First-principles data

rSCAN run on As2CsK5 in P3m1, keeping the CsK5P2 lattice finished: calculated E_gap = 0.41 eV
GW (G0W0@r2SCAN) run on C10H6S2 in P-1 finished: calculated E_gap = 4.55 eV
M06-SX run on Zr2GeBiTe2 in P-4m2 finished: calculated E_gap = 0.00 eV
DD-RSH-CAM run on LiNbO3-type MgTiO3 in R3c, +2% biaxial strain in the (0001) plane finished: calculated E_gap = 6.60 eV; vs expt.: unstrained MgTiO3 (R-3): band gap 3.7 eV (298 K)
HSE06 run on Ag2MgSe2SnTe2 in C2 finished: calculated E_gap = 0.96 eV
rev-vdW-DF2 run on MgY2Te4 in R-3m finished: calculated E_gap = 1.15 eV
HSE06 run on Al2N7Sc3Y2 in R3m finished: calculated E_gap = 1.09 eV
HSE06 run on high tridymite (O2Si), +3.6% [1-100]/[0001] shear strain finished: calculated E_gap = 7.17 eV; vs expt.: unstrained O2Si (amorphous, fused silica): band gap 9.0 eV (298 K)
BLYP+D3(BJ) run on Ag3F7Ge in R3m, uniaxially strained by +1.5% along [11-20] finished: calculated E_gap = 0.75 eV
HSE06 run on Hf3TiN2 in Amm2 finished: calculated E_gap = 0.00 eV
PBEsol+DMFT run on cubic perovskite Cl3CsMn, +3% (001) biaxial strain, out-of-plane dimension fixed finished: calculated E_gap = 4.29 eV
PBEsol run on O3PdSr in P63/mmc finished: calculated E_gap = 1.22 eV
PBEsol run on Bi2Ir2O7 in Fd-3m, uniaxially strained by -1.6% along [111] finished: calculated E_gap = 0.00 eV; vs expt.: unstrained Bi2Ir2O7 (Fd-3m): band gap 0 eV (a metal, no gap)
r2SCAN0 run on AlKS2 in C2 finished: calculated E_gap = 5.38 eV
HSE06 run on Ag2F4O2Ru in C2/m, -3% biaxial strain parallel to (010) finished: calculated E_gap = 1.99 eV
HSE06 run on Cu7Rh in Fm-3m, -1% biaxial strain parallel to (001) finished: calculated E_gap = 0.00 eV
DD-r2SCANH run on C26H26S2 in P-1, 2 GPa finished: calculated E_gap = 3.71 eV
r2SCAN+D3(BJ) run on C4H9N7 in P21/m finished: calculated E_gap = 5.41 eV
vdW-DF3-opt2 run on Fe3HfSb2Ti in R3m, keeping the HfTiFe3As2 lattice finished: calculated E_gap = 0.69 eV
CAM-B3LYP run on Cu2In2MgS5 in P1, chemically ordered, Cm finished: calculated E_gap = 4.12 eV
PBEsol run on AuLuPd4 in F-43m finished: calculated E_gap = 0.00 eV
MS2 run on GaNb6Pb in Pm-3 finished: calculated E_gap = 0.00 eV
PBEsol run on As2Ca4CdMgP2 in Cm finished: calculated E_gap = 1.20 eV
r2SCAN run on PdS2 in Pnnm finished: calculated E_gap = 0.00 eV; vs expt.: PdS2 (Pbca): band gap 0.8 eV (powder, upper end of quoted experimental range 0.7-0.8 eV)